## LiMgAuSn (F-43m, no. 216)
optB88-vdW results
average volume per atom: 19 Å3/atom
experimental value: volume 16.89 Å³/atom (diffraction)

## GeZr2O6 (C222)
PBE results
calculated band gap: 4.5 eV

## B4N3P (R-3m), +4.5% shear strain between [1-100] and [11-20]
r²SCAN+D3(BJ) results
conduction-band effective mass: 0.71 m0

## h-BN-type MgO
r2SCAN results
lowest zone-center optical phonon frequency (negative if imaginary): 303.4 cm-1
relative permittivity ε_r (electronic contribution, averaged over directions): 2.824
experimental value: MgO (NaCl type, Fm-3m): electronic permittivity 3